Simulation summary

CS2 (space group Cmce), at 4 GPa / PET-OMAD-S+D3(BJ) (machine-learned potential) / V/N 18.1 Å³/atom
orthorhombic TaRh2 (space group Immm) / DFT (r2SCAN) / V/N 15.1 Å³/atom
tetragonal Cs2BaIrO4 (space group I-4m2) / SevenNet-0 (machine-learned potential) (remark: not the ground state) / V/N 21.7 Å³/atom
orthorhombic TaPt6Pb (space group Cmmm), Cmmm-type ordering / DFT (r2SCAN) / V/N 16.4 Å³/atom
triclinic C20H16Br2 (space group P-1) / r2SCAN+D3(BJ) / V/N 10.2 Å³/atom; vs measured: volume 10.60 Å³/atom (133 K, diffraction)
triclinic C6H3I2NSe3 (space group P-1) / HSE06+D3 / V/N 19.4 Å³/atom
In2GaAlP4 (space group R3m) / GFN1-xTB (tight binding) / V/N 24.0 Å³/atom
trigonal Ti4W5 (space group P-3m1), under biaxial strain of +2% in the (10-10) plane / hybrid DFT (HSE06) / V/N 16.3 Å³/atom
cubic Ni7Mg (space group Fm-3m), under biaxial strain of -0.5% in the (001) plane / PET-OMat-S (machine-learned potential) / V/N 11.2 Å³/atom
cubic Zr4Rh4SbAs3 (space group P-43m), [001] axis strained uniaxially by -0.75% / DFT-PBEsol / V/N 18.8 Å³/atom
rhombohedral HfPd4Al3 (space group R-3m), under biaxial strain of -3% in the (0001) plane / PET-OMAD-S (machine-learned potential) / V/N 14.9 Å³/atom
tetragonal AgCu3In3 (space group I4mm) / HSE12s (remark: doubtful: it relaxed to a cell whose proportions differ from the given one's by over 8%) / V/N 17.9 Å³/atom
orthorhombic MnAl6 (space group Cmcm), [001] axis strained uniaxially by -2.25% / hybrid DFT (HSE06) / V/N 14.8 Å³/atom
cubic BaPdZn3 (space group Pm-3m), at p = 4 GPa / hybrid DFT (HSE06) / V/N 22.5 Å³/atom
rhombohedral NiZrO3 (space group R-3) / MACE-MPA-0 (machine-learned potential) / V/N 11.8 Å³/atom
trigonal B6P3NSb2 (space group P3m1) / MACE-MPA-0 (machine-learned potential) / V/N 12.8 Å³/atom
rhombohedral InGa6P3As4 (space group R3m), under biaxial strain of +1% in the (0001) plane / DFT-PBEsol / V/N 22.6 Å³/atom
monoclinic C7H9N (space group C2/c), at p = 1.5 GPa / PET-MAD-S 1.6+D3(BJ) (machine-learned potential) / V/N 7.9 Å³/atom; vs measured: C7H9N (C2/c) at ambient pressure: volume 9.41 Å³/atom (150 K, diffraction)
trigonal AuScSe2 (space group P3m1) / PET-OMAD-S+D3(BJ) (machine-learned potential) / V/N 22.0 Å³/atom
monoclinic C2H8CdI2N4S2 (space group P21/c) / HSE06+D3 / V/N 16.0 Å³/atom; vs measured: volume 15.94 Å³/atom (293 K, diffraction)
tetragonal CaAl2S4 (space group I422), [100] axis strained uniaxially by -0.8% / DFT-PBEsol / V/N 21.1 Å³/atom
monoclinic Mg2Y2Rh4SnSi3 (space group C2/m), 46% unlike-species pairs, P-1 ordering / MACE-MPA-0 (machine-learned potential) / V/N 17.8 Å³/atom
triclinic TaV3Cu2 (space group P-1) / PET-OMAD-S (machine-learned potential) / V/N 13.2 Å³/atom
monoclinic VZr5C6 (space group C2/m) / DFT-PBEsol / V/N 12.0 Å³/atom